Simulation summary

Calculations on CuCo2Se2 in P-4m2 with DFT (r2SCAN) yield a volume of 17.4 Å³ per atom.
With DFT (r2SCAN), we obtain for Ca2Mg2OF6 in Fd-3m a volume of 12.3 Å³ per atom.
With DFT (r2SCAN), we obtain for VSi2 in Fddd a volume of 12.5 Å³ per atom. When VSi2 (P6422) is measured, the volume is 12.82 Å³/atom (diffraction).
With r2SCAN+U+rVV10, we obtain for triclinic AuCrF<sub>7</sub> in #2 a volume of 13.1 Å³ per atom.
Calculations on Sr3La3CoPd5As6 in P31m with DFT (r2SCAN) yield a volume of 22.9 Å³ per atom.
With DFT (r2SCAN), we obtain for monoclinic Ga<sub>3</sub>N<sub>2</sub> in #6 a volume of 12.9 Å³ per atom.
Calculations on monoclinic Mn<sub>3</sub>AlAs<sub>3</sub> in #8 with r2SCAN+rVV10 yield a volume of 21.3 Å³ per atom.
Calculations on Ag2 O5 Ru1 Sc1 in P2/c, No. 13 with DFT (r2SCAN) yield a volume of 14.3 Å³ per atom.
With r2SCANh, we obtain for triclinic iron phosphate in #2 a volume of 13.0 Å³ per atom. Measurements on FePO4 (P3121) find a volume of 13.66 Å³/atom (293 K, diffraction).
With r2SCAN+rVV10, we obtain for trigonal SnNb<sub>2</sub>Se<sub>4</sub> in #164 a volume of 22.1 Å³ per atom.
With r2SCAN+rVV10, we obtain for AuSn2SiAs3 in P1 a volume of 23.1 Å³ per atom.
Calculations on rhombohedral Ca<sub>4</sub>NiO<sub>5</sub> in #166 with r2SCAN+U yield a volume of 12.7 Å³ per atom.
With r2SCAN+rVV10, we obtain for triclinic BeGeW<sub>2</sub>Te<sub>6</sub> in #2 a volume of 27.5 Å³ per atom.
Calculations on monoclinic Au<sub>4</sub>TaF<sub>5</sub> in #11 (spin-unpolarized) with DFT (r2SCAN) yield a volume of 17.5 Å³ per atom.
Calculations on monoclinic MnV<sub>11</sub>N<sub>6</sub> in #8 with DFT (r2SCAN) yield a volume of 10.4 Å³ per atom.
With DFT (r2SCAN), we obtain for tetragonal Nb<sub>2</sub>CoC<sub>2</sub> in #139 a volume of 11.5 Å³ per atom.
With DFT (r2SCAN), we obtain for monoclinic Al<sub>2</sub>WO<sub>5</sub> in #14 a volume of 9.4 Å³ per atom.
Calculations on monoclinic LaCu<sub>5</sub>Si in #12 with DFT (r2SCAN) yield a volume of 15.5 Å³ per atom.
With r2SCAN+U, we obtain for tetragonal NiCr<sub>3</sub>O<sub>6</sub> in #141 a volume of 10.8 Å³ per atom.
Calculations on monoclinic InAlSe<sub>2</sub>S in #9 with r2SCAN+rVV10 yield a volume of 25.1 Å³ per atom.
With DFT (r2SCAN), we obtain for tetragonal Mo<sub>3</sub>B<sub>2</sub> in #127 a volume of 11.4 Å³ per atom.
Calculations on tetragonal Ni<sub>2</sub>ZnAs<sub>2</sub> in #139 with r2SCAN+rVV10 yield a volume of 14.6 Å³ per atom.
With r2SCAN+U, we obtain for cubic Ac<sub>2</sub>NiMnO<sub>6</sub> in #225 a volume of 12.1 Å³ per atom.
Calculations on KSrNbMoO6 in Fddd with DFT (r2SCAN) yield a volume of 12.7 Å³ per atom.
Calculations on monoclinic Ba<sub>2</sub>ScCrN<sub>4</sub> in #12 with DFT (r2SCAN) yield a volume of 17.7 Å³ per atom.
Calculations on orthorhombic MgBe<sub>3</sub>O<sub>4</sub> in #29 with hybrid DFT (HSE06) yield a volume of 7.7 Å³ per atom.
Calculations on orthorhombic La<sub>2</sub>BN<sub>3</sub> in #59 with DFT (r2SCAN) yield a volume of 15.9 Å³ per atom.
With DFT (PBEsol), we obtain for Th4CoPd14In in C2/m a volume of 17.2 Å³ per atom.
With r2SCAN+rVV10, we obtain for monoclinic Al<sub>3</sub>Si<sub>4</sub>Sb<sub>3</sub> in #4 a volume of 25.9 Å³ per atom.
With DFT (r2SCAN), we obtain for Na2TcPb in R3m a volume of 25.1 Å³ per atom.
With r2SCAN+rVV10, we obtain for monoclinic Mg<sub>2</sub>Fe<sub>2</sub>Se<sub>5</sub> in #13 a volume of 22.3 Å³ per atom.
Calculations on rhombohedral Sc<sub>3</sub>ZrCo<sub>3</sub>Pd<sub>4</sub>Sn<sub>4</sub> in #160 with DFT (r2SCAN) yield a volume of 17.4 Å³ per atom.